Computed values

r2SCAN predicts that C1 Hf4 O1 Si2 [P3̄m1] has a N(E) within ~0.2 eV of EF of 0.297 states/eV per atom, a Hill shear modulus of 81.86 GPa, an aggregate Young's modulus Y (VRH) of 211.9 GPa, a c11 of 252.8 GPa, a c12 of 98.76 GPa and a c13 of 148.9 GPa.
BEEF-vdW predicts that CaRuAs [P4/nmm] has a N(E) within ~0.2 eV of EF of 0.766 states/eV per atom.
r2SCAN gives C5 Mo2 Ti2 W1 [R3m] a N(E) within ~0.2 eV of EF of 0.464 states/eV per atom.
PBEsol+SOC gives Co3 Ga1 [Fm3̄m] a N(E) within ~0.2 eV of EF of 1.263 states/eV per atom, a max. atomic spin moment ms of 1.684 μ_B and a largest single-atom μ_orb (magnitude) of 0.099 μ_B.
LDA predicts that Cu2Sb-type MnAlGe [P4/nmm] (-1.5% biaxial strain in the (001) plane) has a N(E) within ~0.2 eV of EF of 0.523 states/eV per atom, a spin polarisation in the vicinity of the Fermi level of -13.88 % and a max. atomic spin moment ms of 2.164 μ_B. As measured, unstrained MnAlGe (P4/nmm) has an ordered moment of 1.4 μB (powder, for Mn, neutron diffraction).
vdW-DF-cx gives C1 N1 Ti2 [C2/m] a N(E) within ~0.2 eV of EF of 0.329 states/eV per atom.
HSE12s predicts that ordered TiP₀.₅Sb₀.₅ [P6₃/mmc] (ε_[112̄0] = -1%, uniaxial) has a N(E) within ~0.2 eV of EF of 0.279 states/eV per atom, an elastic strain energy of 0.796 meV/atom and a σ_uniaxial (tensile > 0) of -1.489 GPa.
HSE06 predicts that Mn1 Pt5 [P4/mmm] (remark: not the ground state) has a N(E) within ~0.2 eV of EF of 0.552 states/eV per atom, a spin polarisation in the vicinity of the Fermi level of 38.30 %, a Hill shear modulus of 66.23 GPa, an aggregate Young's modulus Y (VRH) of 181.2 GPa, a c11 of 332.1 GPa and a c12 of 137.4 GPa.
MS-B86bl gives Au3 Pd4 Ta2 [C2/m] a N(E) within ~0.2 eV of EF of 0.303 states/eV per atom.
r²SCAN+D3(BJ)-ATM gives K1 La1 Nb1 O6 Ti1 [F4̄3m] a N(E) within ~0.2 eV of EF of 0.219 states/eV per atom.
HSE06 predicts that Ni1 Pr1 Si1 [I4₁md] has a N(E) within ~0.2 eV of EF of 0.505 states/eV per atom, a spin polarisation in the vicinity of the Fermi level of -0.21 % and a max. atomic spin moment ms of 2.009 μ_B.
LAK predicts that O5 Pb2 Pd3 [Cmmm] (at 15 gigapascals) (remark: doubtful) has a N(E) within ~0.2 eV of EF of 0.395 states/eV per atom.